Calculations on tetragonal RbK2ReO4 (I-4, #82) (-1.6% biaxial strain in the (001) plane) with HSE06 yield an atomic volume of 19.8 A^3/atom.
Calculations on monoclinic TiSnPt2S7Te (Cm, #8) with MACE-MPA-0+D3(BJ) (machine-learned potential) yield a bulk elastic modulus of 55 GPa.
Calculations on trigonal HfSnS4 (P-3m1, #164) (2 + 2 superlattice) with r2SCAN+D3(BJ) yield an atomic volume of 22.7 A^3/atom.
Calculations on monoclinic AlScO3 (P21/m, #11) with HSE06 yield a calculated energy band gap of 6.28 eV.
With MS-PBEl, we obtain for L21 Co2MnGa a density of states within about 0.2 eV of the Fermi energy of 0.570 states/eV per atom, an avg. Fermi velocity v_F of 2.290 10⁵ m/s, a spin polarization near the Fermi level of 57.94 % and a maximum local spin moment of 2.787 Bohr magnetons. In experiments on it, the ordered moment is 3 μB (L21, for Mn).
With HSE06, we obtain for tetragonal Mo2Ag2Cu (I4mm, #107) (+2.4% uniaxial strain along [001]) a wavenumber of the lowest-lying optical phonon at the Brillouin zone centre (negative if imaginary) of 69.07 1/cm.
Calculations on MgPt2In (I4/mmm) (+3% biaxial strain in the (001) plane) with HSE06 yield a calculated energy band gap of 0.00 eV.
Calculations on cubic Ca2ScNbO6 (Fm-3m, #225) with DD-r2SCANH yield a calculated lowest direct band-gap energy E_dir of 5.013 eV.
With optB88-vdW, we obtain for Cd2Hg2ZnTe5 (R3m) an atomic volume of 35.7 A^3/atom.
With vdW-DF3-opt2, we obtain for trigonal CsKPbF6 (P3m1, #156) an atomic volume of 17.9 A^3/atom.
With PBEsol, we obtain for tetragonal ZnPtAl5 (P4/mmm, #123) a density of states within about 0.2 eV of the Fermi energy of 0.390 states/eV per atom.
With r2SCAN, we obtain for SiO2 (Pnma) an atomic volume of 11.6 A^3/atom. In experiments on SiO2 (P3221), the volume is 12.57 Å³/atom (diffraction).
Calculations on KLi2Sb (Fm-3m) with PBEsol yield an electron effective mass of 0.47 m0.
With PBEsol, we obtain for rhombohedral In2Ga5As7 (R3m, #160) an atomic volume of 24.2 A^3/atom.
With r2SCAN+rVV10, we obtain for tetragonal HfPtCuSi2 (I-4m2, #119) a ΔH_f of -0.68 eV atom⁻¹.
Calculations on ZnCdSSe (Pmc21) with HSE06 yield a calculated energy band gap of 2.29 eV. When Cd0.5Zn0.5S0.5Se0.5 (wurtzite, P63mc) is measured, the band gap is 2.43 eV (film, 300 K, optical transmission).